DFT results

[DFT (PBE)] orthorhombic Bi4NiSr (#51): net magnetic moment μ = 0.00 μB per atom
[RPBE] Be3Zn3SSe5 (P3m1): electron effective mass = 0.22 mₑ
[WC] cubic Ni6PtFe (#225): N(E) within ~0.2 eV of E_F = 1.116 states/eV per atom, spin polarization P close to the Fermi level = -69.41 %, maximum local spin moment = 3.046 μB
[GFN1-xTB (tight binding)] rhombohedral Sn3SiGe4 (#146), +2% equibiaxial strain in (0001), other strain components zero: energy relative to the unstrained structure = 5.207 meV atom⁻¹, average in-plane stress (tensile positive) = 1.719 GPa
[DFT (PBEsol)] orthorhombic MnAgO2 (#63): E_form = -1.13 eV/atom
[DFT (PBEsol)] monoclinic Al4Ga4N7P (#8), under biaxial strain of +1.2% in the (010) plane: energy relative to the unstrained structure = 3.576 meV atom⁻¹, average in-plane stress (tensile positive) = 4.068 GPa
[DFT (PBE)] RuCo2NiSi8 (Cm): N(E) within ~0.4 eV of E_F = 0.365 states/eV per atom
[DFT (PBE)] orthorhombic K4P3 (#63): crystal density = 1.911 g/cm³, average nearest-neighbor distance ⟨d_NN⟩ = 2.851 Å, length of lattice vector a = 4.996 Å, b-axis length = 11.47 Å, length of lattice vector c = 15.12 Å, avg. 1NN shell distance (P site) = 2.197 Å [experiment: a = 5.049, b = 11.197, c = 14.788 Å (diffraction, on the paper's own axes)]
[DFT (PBE)] tetragonal Sn3Ni5K2 (#139): length of lattice vector a = 4.404 Å, length of lattice vector c = 21.72 Å
[HSE06@PBE] trigonal Al4TeSeS2 (#156), ordering with P3m1 symmetry, 12% of pairs unlike: calculated band gap = 0.98 eV
[r2SCAN meta-GGA] Na2TaNbO6 (P4/mmm): shear modulus (VRH average) = 116.9 GPa, E_VRH = 294.9 GPa, elastic stiffness coefficient c11 = 463.3 GPa, elastic stiffness coefficient c12 = 77.72 GPa, elastic stiffness coefficient c13 = 77.67 GPa
[PET-OMat-S (machine-learned potential)] orthorhombic Ni3CoSi8 (#65): V/N = 13.1 Å3/atom
[DFT-LDA] tetragonal Pd2Co3Fe5 (#123): N(E) within ~0.2 eV of E_F = 0.942 states/eV per atom, spin polarization P close to the Fermi level = -62.48 %, maximum local spin moment = 2.818 μB
[DFT (PBE)] orthorhombic SnGe4Si (#44), under biaxial strain of +1% in the (001) plane: average in-plane stress (tensile positive) = 1.003 GPa
[HSE06@PBE] tetragonal Zr2GeSiO8 (#82): calculated minimum direct band gap = 6.363 eV
[optB88-vdW] tetragonal Sn3HfO8 (#121), at 5 GPa: harmonic average of the effective mass of holes over crystal directions = 1.641 mₑ
[DFT (PBE)] rhombohedral Pt3FeNb2 (#166), lattice fixed to that of Hf2FePt3: calculated band gap = 0.00 eV
[DFT (PBEsol)] anatase TiO2 (I41/amd), +4.5% shear strain between [110] and [001]: average high-frequency dielectric constant = 6.720, isotropically averaged refractive index n(λ → ∞) = 2.592 [experiment: unstrained TiO2 (anatase, I41/amd): electronic permittivity = 6.25 (at 600 nm), refractive index = 2.56 (single crystal, at 589 nm, natural mineral)]
[MACE-MPA-0 (machine-learned potential)] orthorhombic AlGaNP (#25), under biaxial strain of +1% in the (010) plane: energy relative to the unstrained structure = 1.759 meV atom⁻¹, average in-plane stress (tensile positive) = 1.845 GPa
[DFT (PBEsol)] orthorhombic Ti2ZrNbSi4 (#47): N(E) within ~0.2 eV of E_F = 0.543 states/eV per atom
[DFT (PBE)] trigonal MgPbSSe (#156) (remark: without LO-TO splitting): highest-frequency Γ mode without LO–TO splitting = 246 cm^-1
[DFT (PBE)] tetragonal ZrHfN2 (#129), under biaxial strain of +2% in the (001) plane: out-of-plane strain ε_⊥ for the (001) orientation = -0.880 %
[DFT (PBEsol)] tetragonal Al2RuCo (#123), at 6 GPa: length of lattice vector a = 2.883 Å, length of lattice vector c = 5.752 Å, crystal density = 7.430 g/cm³, average nearest-neighbor distance ⟨d_NN⟩ = 2.480 Å, average of the 8 shortest interatomic distances from the Ru site = 2.526 Å
[DFT (PBEsol)] orthorhombic PdTiSi4 (#22), at 20 GPa: N(E) within ~0.2 eV of E_F = 0.539 states/eV per atom